First-principles data

Within MACE-MPA-0+D3(BJ) (machine-learned potential), the cesium bismuth oxide Cs2Bi2O5 [P1] (uniaxial [100] strain of -0.75%) is found to have a mean atomic volume of 22.6 Å³/atom. SnPb3S2Se2 [Cmmm] (at 2 GPa) was studied in HISS+SOC, where its mean atomic volume equals 26.2 Å³/atom. Within HSE06, the cadmium arsenide CdAs2 [I4122] (uniaxial [110] strain of -2.25%) is found to have a mean atomic volume of 25.1 Å³/atom. pyrite-type PbO2 was studied in r2SCAN, where its mean atomic volume equals 12.9 Å³/atom. Experimentally, PbO2 (P42/mnm) has a volume of 13.88 Å³/atom (diffraction). intermetallic Mo2Ag2Cu [I4mm] (uniaxial [001] strain of +2.4%) was studied in HSE06, where its mean atomic volume equals 15.3 Å³/atom. Within PBEsol, Ag4SrBa3P2As2 [Cm] is found to have a mean atomic volume of 25.2 Å³/atom. Within HSE06, the yttrium indium gallium nitride Y2In2GaN5 [R-3m] (-1.5% biaxial strain parallel to (10-10)) is found to have a mean atomic volume of 12.4 Å³/atom. intermetallic SrLaGa2 [Amm2] was studied in WC, where its mean atomic volume equals 28.2 Å³/atom. CGe3 [P-4m2] was studied in WC, where its mean atomic volume equals 17.0 Å³/atom. TiTaW6 [Amm2] was studied in r2SCAN+SOC, where its mean atomic volume equals 16.1 Å³/atom. Si2Sb2TeSe5 [P1] was studied in optB86b-vdW, where its mean atomic volume equals 27.4 Å³/atom. Within r2SCAN, LaBr2I [Cmcm] is found to have a mean atomic volume of 35.0 Å³/atom. Within r2SCAN+SOC, Al3In2P2Sb3 [R3m] (at 0.5 GPa) is found to have a mean atomic volume of 27.6 Å³/atom. Within r2SCAN+D3(BJ), Ti2RuCu [P4/mmm] is found to have a mean atomic volume of 14.1 Å³/atom. intermetallic ScAu5 [P-62m] was studied in HISS, where its mean atomic volume equals 17.9 Å³/atom. MgPb5SSe5 [P2/m] (+4.5% biaxial strain in the (001) plane) was studied in HSE06, where its mean atomic volume equals 28.7 Å³/atom. Within PBEsol, ScZr2MgN [P4/mmm] (+2.4% biaxial strain in the (001) plane) is found to have a mean atomic volume of 18.5 Å³/atom. Within r2SCAN, α-AlF3 is found to have a mean atomic volume of 10.7 Å³/atom. In experiments on it, the volume is 10.92 Å³/atom (diffraction). Ti4Zr4SiGe3 [I4mm] was studied in r2SCAN, where its mean atomic volume equals 18.0 Å³/atom. Cs4SSe [R-3m] was studied in PBEsol, where its mean atomic volume equals 45.1 Å³/atom. Within LDA, CdBa2B2O6 [C2/m] is found to have a mean atomic volume of 12.9 Å³/atom. Within PBEsol, intermetallic SrCoZn6 [P4/mmm] is found to have a mean atomic volume of 17.4 Å³/atom. Within PBEsol, the barium copper arsenide BaCu4As2 [Cmmm] (+1.2% biaxial strain parallel to (100)) is found to have a mean atomic volume of 18.0 Å³/atom. Experiment gives unstrained BaCu4As2 (R-3m) a volume of 18.09 Å³/atom (diffraction). Rb2AgRhF6 [Fm-3m] was studied in PBEsol, where its mean atomic volume equals 16.0 Å³/atom.